Simulation summary

crystal & symmetry & system & method & atomic volume [Å³/atom] & lab value \\
\hline
cubic gold(I) iodide & F4̄3m & - & PBE & 35.3 & AuI (P42/ncm): volume 32.48 Å³/atom (diffraction) \\
α-germanium telluride & - & +2% isotropic strain within the (112̄0) plane & PBEsol & 27.0 & unstrained GeTe (Fm-3m): volume 27.27 Å³/atom (diffraction) \\
L21 TiRu₂Al & - & - & PBEsol & 13.7 & - \\
half-Heusler titanium cobalt antimonide & - & +1.2% isotropic strain within the (001) plane & WC & 16.7 & - \\
zinc-blende silicon carbide & - & +1.5% axial strain in the [111] direction & PBEsol & 10.5 & unstrained SiC (F-43m): volume 10.35 Å³/atom (diffraction) \\
trigonal TiWC & P3m1 & - & r2SCAN & 12.5 & - \\
fcc scandium dihydride & - & - & LDA & 8.6 & volume 9.12 Å³/atom (diffraction) \\
AlGaP2 & P-4m2 & - & SCAN & 20.5 & - \\
tetragonal calcium carbide & I4/mmm & - & PBEsol & 15.4 & CaC2 (P-1): volume 16.32 Å³/atom (diffraction) \\
layered lithium cobalt oxide & R3̄m & -3% isotropic strain within the (101̄0) plane & PBEsol+U & 7.5 & unstrained LiCoO2 (R-3m): volume 8.06 Å³/atom (diffraction) \\
zinc-blende AlAs & F-43m & -2% uniaxial strain along [111] & LDA & 22.1 & unstrained AlAs (F-43m): volume 22.67 Å³/atom (diffraction) \\
B1 scandium nitride & - & - & LDA & 10.8 & volume 10.94 Å³/atom (diffraction) \\